Computed values

According to PET-OMAD-S (machine-learned potential), CaRh3SiGe in P-6m2 has a lowest q = 0 optical phonon frequency ν_opt (minus sign if imaginary) of 82.35 1/cm.

At the DFT-PBEsol level, Ag2GeS3 in Imm2 (remark: doubtful: it relaxed to a cell whose proportions differ from the given one's by over 8%) shows a N(E) within ~0.4 eV of EF of 0.131 states/eV per atom.

At the BLYP level, ScCoIr2B2 in Cccm ((010)-plane biaxial strain: -1%) shows a N(E) within ~0.4 eV of EF of 0.468 states/eV per atom.

According to PET-MAD-S 1.6 (machine-learned potential), CaAuN in P42/mmc (remark: without LO-TO splitting) has a highest-frequency Γ mode without LO–TO splitting of 754 1/cm.

At the DFT-r2SCAN level, TaNb2Cr2Mo in Cmmm ((010)-plane biaxial strain: -1.2%) shows a lowest q = 0 optical phonon frequency ν_opt (minus sign if imaginary) of 76.72 1/cm.

At the SOGGA11 level, delta′-Ti2N ((100)-plane biaxial strain: -1%) shows a cell volume per atom of 12.7 Å³/atom. Measurements on unstrained Ti2N (I41/amd) find a volume of 12.58 Å³/atom (diffraction).

At the DFT-PBEsol level, rock-salt SrO in Fm-3m (at 12 GPa) shows a cell volume per atom of 15.3 Å³/atom. In the lab, SrO (Fm-3m) at ambient pressure shows a volume of 17.01 Å³/atom (diffraction).

According to PET-MAD-S 1.6 (machine-learned potential), Na2Tl2Se5S in Cm (remark: doubtful: it relaxed to a cell whose proportions differ from the given one's by over 8%) has a θD from the mean sound velocity of 148.8 K.

According to DFT (LDA), NbMo in Imma has a cell volume per atom of 15.9 Å³/atom.

According to DFT-r2SCAN, RbLi5H4At2 in C222 (remark: without LO-TO splitting) has a highest-frequency Γ mode without LO–TO splitting of 894 1/cm.

According to PET-MAD-S 1.6 (machine-learned potential), Cu2CdGeSSe3 in Cm (at 1 GPa) has a cell volume per atom of 21.9 Å³/atom.

According to DFT (LDA), LuAlCO in P63mc has a calculated band-gap energy of 1.27 eV.

At the r2SCAN+rVV10 level, MAX-phase Zr2InN shows a ΔHf of -1.28 eV atom⁻¹.

At the HISS level, TaV3Ge2C2 in P3m1 shows a calculated band-gap energy of 0.00 eV.

According to DFT-r2SCAN, W5Mo3 in P-4m2 has a cell length a of 5.052 Å, a lattice parameter c of 5.028 Å, a density of 15.62 g cm⁻³ and a mean NN distance of 2.594 Å.

At the DFT-r2SCAN level, YLuO4 in C2/m shows an average high-frequency dielectric constant of 3.923 and an isotropically averaged refractive index n(λ → ∞) of 1.981.

According to DFT-PBEsol, Ti8Fe3Ni in P422 has a ΔHf of -0.23 eV atom⁻¹.

According to DFT-PBEsol, Li2Mg2AsP in P-4m2 (1 + 1 superlattice) has an electron effective mass m* of 0.29 m_0.

According to DFT-r2SCAN, Fe5NiGa2 in I4/mmm ((100) biaxial strain, ε∥ = -3%, ε⊥ = 0) has a mean NN distance of 2.445 Å, a shortest bond length from Ni to its first coordination sphere of 2.445 Å and a maximum distance from Ni to its first-shell neighbors of 2.535 Å.

According to DFT-r2SCAN, Sc2ZrIn in Pmmm has a Fermi velocity averaged over the Fermi surface of 2.426 10⁵ m/s, an unscreened plasma energy averaged over polarisation directions of 2.974 eV and a ⟨ρλ⟩ (orientational average) of 17.83 10⁻¹⁶ Ω m².

According to r2SCAN+D3(BJ)-ATM, MgZrAu2Si2 in P-6m2 has a ΔHf of -0.59 eV atom⁻¹.

At the PET-OMAD-S (machine-learned potential) level, In2Al2PAs3 in P-4m2 shows a Hill shear modulus of 30.44 GPa, a Hill Young's modulus EH of 78.55 GPa, an elastic stiffness coefficient c11 of 110.3 GPa, an elastic stiffness coefficient c12 of 27.83 GPa, an elastic stiffness coefficient c13 of 49.09 GPa and an elastic stiffness coefficient c33 of 89.31 GPa.

According to PET-MAD-S 1.6 (machine-learned potential), In5GaAs3Bi3 in P3m1 has an elastic stiffness coefficient c44 of 19.14 GPa, a ν_VRH of 0.300, a longitudinal acoustic velocity (polycrystalline average) of 3.319 km s⁻¹, a speed of sound (shear waves, polycrystal) of 1.774 km s⁻¹ and a θD from the mean sound velocity of 185.4 K.

According to DFT-HSE06, InGa2Al3As6 in P3m1 ((0001)-plane biaxial strain: +4.5%) has a cell length a of 4.239 Å, a lattice parameter c of 19.71 Å, a density of 4.248 g cm⁻³, a mean NN distance of 2.496 Å, a shortest bond length from Ga to its first coordination sphere of 2.483 Å and a maximum distance from Ga to its first-shell neighbors of 2.564 Å.

According to PET-MAD-S 1.6 (machine-learned potential), SrPb2Te3 in P-3m1 has a lowest q = 0 optical phonon frequency ν_opt (minus sign if imaginary) of 40.46 1/cm, a κl,avg (300 K) of 0.921 W/mK, a phonon thermal conductivity perpendicular to the c-axis at 300 K of 0.915 W/mK, a phonon thermal conductivity along the c-axis at 300 K of 0.935 W/mK and an orientation-averaged phonon thermal conductivity at 300 K for isotopically pure material of 0.923 W/mK.

According to DFT (LDA), Ag2Sc2S3Se in C2 ((001) biaxial strain, ε∥ = +2%, ε⊥ = 0) has a calculated band-gap energy of 1.66 eV.

According to DFT-PBEsol, Pb2Sn2S3Se in R-3m (-4.5% uniaxial strain along [0001], other dimensions held) (remark: without LO-TO splitting) has a highest-frequency Γ mode without LO–TO splitting of 240 1/cm.

At the SOGGA11 level, CeCoGe3 in Fmm2 shows a calculated band-gap energy of 0.00 eV. Experiment gives CeCoGe3 (BaNiSn3 type, I4mm) a band gap of 0 eV (a metal, no gap).

At the DFT-PBEsol level, MgGa4O7 in C2/c (at 3 GPa) (remark: without LO-TO splitting) shows a highest-frequency Γ mode without LO–TO splitting of 788 1/cm.

According to DFT-HSE06, NiSn in P63/mmc (uniaxial strain ε = +1.5% along [0001]) (remark: without LO-TO splitting) has a highest-frequency Γ mode without LO–TO splitting of 251 1/cm.

At the DFT-HSE06 level, Mg5HgO6 in P4/mmm shows a calculated band-gap energy of 0.00 eV.

According to DFT-PBEsol, LiZnAs in P63/mmc (remark: without LO-TO splitting) has a highest-frequency Γ mode without LO–TO splitting of 311 1/cm.